First-principles data

According to HSE06 hybrid DFT, monoclinic bismuth manganese trioxide [C2/c] has a lattice constant a of 9.593 Å, a unit-cell edge length b of 5.662 Å, a cell parameter along the c axis of 9.899 Å and a β of 111.44 degrees. Experiment gives it a = 9.569, b = 5.602, c = 9.879 Å (single crystal, 4.8 K, single-crystal X-ray diffraction, on the paper's own axes).
At the MS2 level, Heusler Ni2NbSn shows a lattice constant a of 6.126 Å. In the lab, Ni2NbSn (Fm-3m) shows a = 6.179 Å (diffraction).
According to HSE06+D3, hcp Dy [P63/mmc] has a lattice constant a of 3.534 Å and a cell parameter along the c axis of 5.633 Å. Experimentally, it has a = 3.59, c = 5.65 Å (hcp, 298 K).
At the PBE0 level, delafossite copper(I) ferrite shows a lattice constant a of 3.038 Å and a cell parameter along the c axis of 17.170 Å. Measurements on it find a = 3.034, c = 17.166 Å (diffraction).